{"formula": "tetragonal Pb2SnSe3", "sg": "I4/mmm, tetragonal", "xc": "r²SCAN", "volume [Å³/atom]": 29}
{"formula": "rhombohedral NaI", "sg": "R-3m, rhombohedral", "xc": "GGA-PBEsol", "volume [Å³/atom]": 33, "measured": "NaI (Fm-3m): volume 33.90 Å³/atom (diffraction)"}